First-principles data

DFT (LDA) run on monoclinic C5FeO5 [C2/c] finished: average volume per atom = 13.8 A^3/atom; vs observed: volume = 16.01 Å³/atom (diffraction)
SG4 run on hexagonal ordered In0.75Al0.25B2 [P6/mmm] finished: average volume per atom = 10.8 A^3/atom